Computed values

D022 Pd3Ta was studied in MACE-MPA-0 (machine-learned potential), where its formation energy equals -0.49 eV per atom. Measurements on it find a formation enthalpy of -144.4 kJ/mol (direct synthesis calorimetry at 1473 K).
Sn2Cu3Fe3 in P-6m2, no. 187 was studied in DFT-PBE, where its density of states at the Fermi level equals 0.384 states/eV per atom, its spin polarisation near the Fermi level equals 2.60 % and its largest spin moment on one atom equals 2.462 μB.
AlGaPSb in P3m1, no. 156 was studied in MACE-MPA-0 (machine-learned potential), where its lowest optical phonon at the zone centre (negative if imaginary) equals 81.65 cm⁻¹.
MoCrNaS4 in P2/m, no. 10 was studied in DFT-PBE (remark: doubtful), where its volume equals 20.0 Å³ per atom.